DFT results

formula  symmetry  case  experimental value  theory  remark  result
Rb2CaH4  I4/mmm  -3% biaxial strain in the (110) plane  unstrained Rb2CaH4 (I4/mmm): a = 4.498, c = 14.829 Å (diffraction)  r²SCAN  -  lattice constant a 4.453 Å; c lattice constant 14.33 Å; density 2.516 g cm⁻³; average nearest-neighbor distance 2.397 Å; shortest Rb nearest-neighbour distance 2.783 Å; longest Rb bond length in the first coordination shell 3.223 Å
CoAl7  P2/m  +3% biaxial strain in the (001) plane  -  GGA-PBEsol  -  lattice constant a 4.860 Å; length of lattice vector b 2.891 Å; c lattice constant 8.697 Å; density 3.367 g cm⁻³; average nearest-neighbor distance 2.644 Å; shortest Al nearest-neighbour distance 2.559 Å
Ba2CrMnO6  P-3m1  -  -  GGA-PBE  -  lattice constant a 5.797 Å; c lattice constant 4.766 Å; density 5.719 g cm⁻³; average nearest-neighbor distance 2.119 Å; shortest Ba nearest-neighbour distance 2.903 Å; longest Ba bond length in the first coordination shell 3.034 Å
Ta2NbN3  P-6  -2.4% biaxial strain in the (0001) plane  -  GGA-PBE  -  lattice constant a 5.109 Å; c lattice constant 2.960 Å; density 12.33 g cm⁻³; average nearest-neighbor distance 2.063 Å; shortest Ta nearest-neighbour distance 2.016 Å; longest Ta bond length in the first coordination shell 2.151 Å
CsDyMnSe3  Cmcm  -  -  GGA-PBE  -  lattice constant a 4.214 Å; length of lattice vector b 16.25 Å; c lattice constant 11.08 Å
V2HfSi  Fm-3m  -  -  GGA-PBEsol  doubtful  lattice constant a 6.128 Å; density 8.905 g cm⁻³; average nearest-neighbor distance 2.653 Å; shortest V nearest-neighbour distance 2.653 Å; longest V bond length in the first coordination shell 2.653 Å
perovskite CaNiH3  -  -  a = 3.552 Å (powder)  GGA-PBEsol  -  lattice constant a 3.479 Å; density 4.014 g cm⁻³; average nearest-neighbor distance 1.884 Å
Cu3Au-type MnNi3  -  -  a = 3.59 Å (L1_2)  GGA-PBEsol  -  lattice constant a 3.505 Å; density 8.911 g cm⁻³; average nearest-neighbor distance 2.478 Å
Au7Cu3  C2  +3% biaxial strain in the (100) plane  -  GGA-PBE  -  lattice constant a 9.590 Å; length of lattice vector b 5.144 Å; c lattice constant 7.457 Å; density 15.40 g cm⁻³; average nearest-neighbor distance 2.773 Å; shortest Cu nearest-neighbour distance 2.751 Å
WS3  P4/ncc  -  -  GGA-PBEsol  -  lattice constant a 5.791 Å; c lattice constant 11.43 Å; density 4.851 g cm⁻³; average nearest-neighbor distance 2.196 Å; shortest S nearest-neighbour distance 2.113 Å; longest S bond length in the first coordination shell 2.324 Å
CeLaZn4  Imm2  -1.5% biaxial strain in the (001) plane  -  GGA-PBEsol  -  lattice constant a 4.481 Å; length of lattice vector b 7.217 Å; c lattice constant 7.544 Å; density 7.358 g cm⁻³; average nearest-neighbor distance 2.738 Å; shortest La nearest-neighbour distance 3.069 Å
GaPO4  I-4  -  GaPO4 (trigonal, P3121): density 3.567 g/cm³  r²SCAN  -  lattice constant a 4.914 Å; c lattice constant 7.430 Å; density 3.049 g cm⁻³; average nearest-neighbor distance 1.580 Å; shortest P nearest-neighbour distance 1.531 Å; longest P bond length in the first coordination shell 1.531 Å
MoSi2-type Hf2Cu  I4/mmm  +2.4% uniaxial strain along [001]  unstrained Hf2Cu (MoSi2 type, I4/mmm): a = 3.17, c = 11.133 Å  GGA-PBEsol  -  lattice constant a 3.109 Å; c lattice constant 11.27 Å; density 12.82 g cm⁻³; average nearest-neighbor distance 2.817 Å; shortest Cu nearest-neighbour distance 2.817 Å; longest Cu bond length in the first coordination shell 3.109 Å
ordered Hf0.2Zr0.8O2  R-3m  at 6 GPa  -  GGA-PBE  -  lattice constant a 3.584 Å; c lattice constant 43.90 Å; density 7.176 g cm⁻³; average nearest-neighbor distance 2.190 Å; shortest Hf nearest-neighbour distance 2.170 Å; longest Hf bond length in the first coordination shell 2.188 Å
Pr11Ni4In9  Cmmm  -  a = 14.791 Å (polycrystal, powder X-ray diffraction, on the paper's own axes)  GGA-PBE  -  lattice constant a 14.96 Å; length of lattice vector b 22.43 Å; c lattice constant 3.794 Å
ordered Ge1.5Si1.5N4  Pm  +2.4% biaxial strain in the (100) plane  -  GGA-PBE  -  lattice constant a 7.841 Å; length of lattice vector b 3.098 Å; c lattice constant 8.094 Å; density 4.065 g cm⁻³; average nearest-neighbor distance 1.791 Å; shortest Si nearest-neighbour distance 1.747 Å
Al3PAs2  Imm2  +2% uniaxial strain along [010]  -  GGA-PBEsol  -  lattice constant a 3.965 Å; length of lattice vector b 12.13 Å; c lattice constant 5.543 Å; density 3.262 g cm⁻³; average nearest-neighbor distance 2.407 Å; shortest Al nearest-neighbour distance 2.386 Å
InGa2As3  I-4m2  -  -  GGA-PBEsol  -  lattice constant a 4.098 Å; c lattice constant 17.48 Å; density 5.418 g cm⁻³; average nearest-neighbor distance 2.491 Å; shortest As nearest-neighbour distance 2.467 Å; longest As bond length in the first coordination shell 2.606 Å
KRbAl2Ge2O8  P3  +2% biaxial strain in the (0001) plane  -  GGA-PBE  -  lattice constant a 5.482 Å; c lattice constant 9.142 Å; density 3.154 g cm⁻³; average nearest-neighbor distance 1.960 Å; shortest Al nearest-neighbour distance 1.755 Å; longest Al bond length in the first coordination shell 1.784 Å
Ga2TiO5  C2/c  -0.8% uniaxial strain along [010]  -  GGA-PBE  -  lattice constant a 10.15 Å; length of lattice vector b 4.989 Å; c lattice constant 7.076 Å; density 5.281 g cm⁻³; average nearest-neighbor distance 1.928 Å; shortest O nearest-neighbour distance 1.881 Å
GeSiCSn  Pmm2  -  -  GGA-PBE  -  lattice constant a 3.267 Å; length of lattice vector b 4.007 Å; c lattice constant 5.640 Å; density 5.206 g cm⁻³; average nearest-neighbor distance 2.133 Å
alpha-Si3N4  -  -1% biaxial strain in the (0001) plane  unstrained Si3N4 (hexagonal, P31c): a = 7.748, c = 5.618 Å (298 K, hexagonal form with the longer c axis); unstrained Si3N4 (α, P31c): density 3.2 g/cm³ (ceramic, hot pressed)  GGA-PBE  -  lattice constant a 7.733 Å; c lattice constant 5.692 Å; density 3.161 g cm⁻³; average nearest-neighbor distance 1.733 Å; shortest N nearest-neighbour distance 1.728 Å; longest N bond length in the first coordination shell 1.756 Å
Sn2Si3CGe4  Imm2  +1% biaxial strain in the (001) plane  -  r²SCAN  -  lattice constant a 3.918 Å; length of lattice vector b 3.977 Å; c lattice constant 27.77 Å; density 4.790 g cm⁻³; average nearest-neighbor distance 2.371 Å; shortest C nearest-neighbour distance 2.142 Å
CrCS  Pmn21  -1% uniaxial strain along [001]  -  GGA-PBEsol  -  lattice constant a 2.894 Å; length of lattice vector b 5.252 Å; c lattice constant 4.230 Å; density 4.962 g cm⁻³; average nearest-neighbor distance 1.797 Å; shortest S nearest-neighbour distance 1.712 Å
MnFe3  C2/m  +1.5% uniaxial strain along [001]  -  GGA-PBE  -  lattice constant a 4.361 Å; length of lattice vector b 2.451 Å; c lattice constant 8.331 Å; density 8.375 g cm⁻³; average nearest-neighbor distance 2.449 Å; shortest Fe nearest-neighbour distance 2.448 Å
MnVO4  Cmmm  +1% biaxial strain in the (001) plane  -  GGA-PBE  -  lattice constant a 6.418 Å; length of lattice vector b 6.500 Å; c lattice constant 2.842 Å; density 4.759 g cm⁻³; average nearest-neighbor distance 1.908 Å; shortest V nearest-neighbour distance 1.910 Å
LuPb2AsO6  P4/mmm  -  -  r²SCAN  -  lattice constant a 4.160 Å; c lattice constant 7.810 Å; density 9.341 g cm⁻³; average nearest-neighbor distance 2.117 Å; shortest O nearest-neighbour distance 1.706 Å; longest O bond length in the first coordination shell 2.080 Å
Ga3Al3Sb3Bi2As  Cm  at 4.5 GPa  -  GGA-PBE  -  lattice constant a 7.393 Å; length of lattice vector b 12.81 Å; c lattice constant 7.389 Å; density 5.775 g cm⁻³; average nearest-neighbor distance 2.555 Å; shortest Al nearest-neighbour distance 2.439 Å
ZrNb2N3  P-3m1  at 2 GPa  -  GGA-PBEsol  -  lattice constant a 3.131 Å; c lattice constant 7.645 Å; density 8.165 g cm⁻³; average nearest-neighbor distance 2.203 Å; shortest Nb nearest-neighbour distance 2.194 Å; longest Nb bond length in the first coordination shell 2.195 Å
BaPbTi2O6  I4mm  +1.6% biaxial strain in the (001) plane  -  GGA-PBEsol  -  lattice constant a 5.642 Å; c lattice constant 8.033 Å; density 6.965 g cm⁻³; average nearest-neighbor distance 2.058 Å; shortest Ba nearest-neighbour distance 2.760 Å; longest Ba bond length in the first coordination shell 2.907 Å
Cs2PbO3  Cmcm  +1% biaxial strain in the (001) plane  -  GGA-PBEsol  -  lattice constant a 11.38 Å; length of lattice vector b 7.836 Å; c lattice constant 6.047 Å; density 6.416 g cm⁻³; average nearest-neighbor distance 2.398 Å; shortest Pb nearest-neighbour distance 2.049 Å
Co4Ti4Sn7  I4/mmm  -  -  GGA-PBE  -  lattice constant a 13.89 Å; c lattice constant 5.449 Å